## TbPd4Au3 (space group I4/mmm)
DFT-r2SCAN results
remark: 4f moments left out
net moment: 0.00 μB per atom

## EuCrO2 (space group P4/mmm)
DFT-HSE06 results
theoretical least direct gap: 0.12 eV
density: 7.26 g/cm³

## LiMoF$_4$ (lithium molybdenum fluoride) (space group P2/c)
DFT-HSE06 results
net moment: 0.00 μB per atom

## CoF2 (space group P-3m1)
DFT-r2SCAN results
volume: 11.5 Å³ per atom
measured: CoF2 (P42/mnm): volume 11.68 Å³/atom (diffraction)

## Cu$_2$O(SeO$_4$) (space group C2/m)
DFT-r2SCAN results
volume: 12.6 Å³ per atom

## ThMn2Si2 (space group I4/mmm)
DFT-r2SCAN results
density: 7.49 g/cm³
energy above competing phases: -110 meV/atom
cohesive energy: 4.98 eV/atom
states at Fermi level: 0.36 per eV per atom

## FeSbAs (space group P2/m)
DFT-r2SCAN results
energy of formation: 0.06 eV per atom

## Pb$_4$Cu(SO$_4$)$_2$(OH)$_6$ (space group P$\bar{1}$)
r2SCAN+rVV10 results
density: 6.13 g/cm³
energy above competing phases: -8 meV/atom
cohesive energy: 4.19 eV/atom
measured: density 5.98 g/cm³ (chenite, single crystal, measured specific gravity)

## Sr$_2$LuSi$_6$ (strontium lutetium silicide) (space group I4$_1$/amd)
DFT-r2SCAN results
theoretical band gap: 0.00 eV

## ScCoGeH$_2$ (space group P$\bar{6}$m2)
r2SCAN+rVV10 results
energy of formation: -0.43 eV per atom

## intermetallic Zr$_2$Al (space group P6/mmm)
DFT-PBE results
theoretical band gap: 0.00 eV
measured: Zr2Al (phase not stated): band gap 0 eV (metallic, no gap)

## BaI2 (space group P-62m)
r2SCAN+rVV10 results
volume: 41.4 Å³ per atom
measured: BaI2 (Pnma): volume 42.18 Å³/atom (diffraction)

## Li$_3$YAs$_2$ (lithium yttrium arsenide) (space group P$\bar{3}$m1)
DFT-PBE results
theoretical least direct gap: 1.13 eV

## La2CoCrO6 (space group R-3)
r2SCAN+U results
net moment: 0.30 μB per atom

## CaGaSi (calcium gallium silicide) (space group P6$_3$/mmc)
DFT-r2SCAN results
density: 3.55 g/cm³
energy above competing phases: -2 meV/atom
cohesive energy: 3.73 eV/atom
states at Fermi level: 0.39 per eV per atom

## Sc$_3$RhO$_6$ (scandium rhodium oxide) (space group R$\bar{3}$), gap: HSE06, wavelength: 589, thickness: 500
PBE with spin-orbit coupling, by independent particles and with the shift to HSE06's gap, at 589 nm results
refractive index at 589 nm, if that lies below the direct gap with spin-orbit coupling: 2.24
birefringence at 589 nm, if that lies below the direct gap with spin-orbit coupling: 0.012

## Na$_2$Al$_2$O(BO$_3$)$_2$ (space group P$\bar{3}$1c)
DFT-r2SCAN results
volume: 11.8 Å³ per atom
measured: volume 11.78 Å³/atom (diffraction)

## SrOsSi (strontium osmium silicide) (space group P4/nmm)
DFT-r2SCAN results
bulk modulus: 32 GPa

## TlInThF6 (space group Pm)
DFT-HSE06 results
theoretical least direct gap: 3.44 eV
density: 6.59 g/cm³
energy above competing phases: 56 meV/atom

## intermetallic Hf$_3$Pt (space group Pm$\bar{3}$n)
DFT-PBE results
density: 15.32 g/cm³
energy above competing phases: 42 meV/atom
cohesive energy: 6.71 eV/atom
states at Fermi level: 1.27 per eV per atom

## intermetallic Ni$_3$Ga$_7$ (space group Im$\bar{3}$m)
DFT-PBE results
net moment: 0.00 μB per atom

## Zr3Rh (space group I-42m)
DFT-r2SCAN results
shear modulus: 17 GPa
Young's modulus: 50 GPa

## NpNi5 (space group P6/mmm)
DFT-r2SCAN results
volume: 13.3 Å³ per atom

## Na2BaBi2O5 (space group P1)
DFT-HSE06 results
theoretical least direct gap: 3.55 eV

## KNiMnOF$_5$ (space group Imm2)
r2SCAN+U results
largest atomic moment: 2.30 μB
magnetisation: 0.50 T
lead of parallel spins over the best other order: 18 meV per magnetic atom

## CuMnGaS$_3$ (copper manganese gallium sulfide) (space group Cm)
DFT-r2SCAN results
largest atomic moment: 4.11 μB
magnetisation: 0.00 T
lead of parallel spins over the best other order: -65 meV per magnetic atom

## ordered CsBa$_{0.5}$Sr$_{0.5}$Cl$_3$ (space group P2$_1$/c), without spin polarization
DFT-r2SCAN results
volume: 37.8 Å³ per atom

## GdTe (gadolinium telluride) (space group Fm$\bar{3}$m)
DFT-r2SCAN results
density: 7.84 g/cm³
energy above competing phases: 40 meV/atom
cohesive energy: 4.71 eV/atom
states at Fermi level: 0.65 per eV per atom

## SrMn2N2 (space group P-3m1)
DFT-PBE results
net moment: 0.00 μB per atom

## Cs$_2$NaI$_3$ (cesium sodium iodide) (space group Pnma)
HSEsol results
volume: 48.3 Å³ per atom

## CsLaW$_2$O$_8$ (cesium lanthanum tungsten oxide) (space group P4/nnc)
DFT-HSE06 results
theoretical band gap: 6.13 eV

## NaZnAlN2 (space group P3m1)
r2SCANh results
volume: 11.8 Å³ per atom